Formula  Space group  Theory  Result  observed
Ta3Ca2LiO10  I-4m2, No. 119  r²SCAN  m*_DOS,e 0.94 m₀; m*_e along the lightest axis 0.30 m₀; vertical energy gap from the conduction band edge to the next band up 0.27 eV; hole density-of-states effective mass 6.71 m₀; m_h* along the lightest direction 2.42 m₀; energy separation to the next band at the valence band maximum 0.05 eV  -
FeTlO2  I-42d, No. 122  r²SCAN+rVV10  m*_DOS,e 2.97 m₀; m*_e along the lightest axis 0.65 m₀; heaviest principal electron mass 3.22 m₀; vertical energy gap from the conduction band edge to the next band up 0.46 eV; hole density-of-states effective mass 5.43 m₀; m_h* along the lightest direction 1.36 m₀  -
HfGeTe4  Cmc2_1, No. 36  r²SCAN+D4  m*_DOS,e 0.70 m₀; minimum energy separation to the next conduction band for states near the CBM 0.00 eV; m*_e along the lightest axis 0.34 m₀; heaviest principal electron mass 0.61 m₀; vertical energy gap from the conduction band edge to the next band up 0.00 eV; hole density-of-states effective mass 0.52 m₀  -
CdY2S4 thiospinel  -  r²SCAN  m*_DOS,e 0.272 m₀; m*_e along the lightest axis 0.282 m₀; heaviest principal electron mass 0.282 m₀; vertical energy gap from the conduction band edge to the next band up 1.16 eV; hole density-of-states effective mass 2.77 m₀; m_h* along the lightest direction 1.09 m₀  -
GeSiAs2  P6_3/mmc, No. 194  r²SCAN+rVV10  m*_DOS,e 0.605 m₀; m*_e along the lightest axis 0.263 m₀; heaviest principal electron mass 0.312 m₀; vertical energy gap from the conduction band edge to the next band up 0.29 eV; hole density-of-states effective mass 0.444 m₀; m_h* along the lightest direction 0.119 m₀  -
tetragonal YOCl  P4/nmm, No. 129  r²SCAN  m*_DOS,e 0.54 m₀; m*_e along the lightest axis 0.48 m₀; heaviest principal electron mass 0.71 m₀; vertical energy gap from the conduction band edge to the next band up 0.30 eV; hole density-of-states effective mass 4.29 m₀; m_h* along the lightest direction 1.29 m₀  -
Bi2Mg2Ca  P-3m1, No. 164  r²SCAN+rVV10  m*_DOS,e 1.09 m₀; m*_e along the lightest axis 0.23 m₀; heaviest principal electron mass 1.32 m₀; vertical energy gap from the conduction band edge to the next band up 1.57 eV; hole density-of-states effective mass 0.41 m₀; m_h* along the lightest direction 0.13 m₀  hole mass 0.46 m_e (single crystal, density-of-states mass from room-temperature Seebeck and Hall data)
SrCaPb2S4  P4/nmm  r²SCAN  m*_DOS,e 1.10 m₀; m*_e along the lightest axis 0.17 m₀; heaviest principal electron mass 11.09 m₀; vertical energy gap from the conduction band edge to the next band up 0.15 eV; hole density-of-states effective mass 1.19 m₀; m_h* along the lightest direction 0.18 m₀  -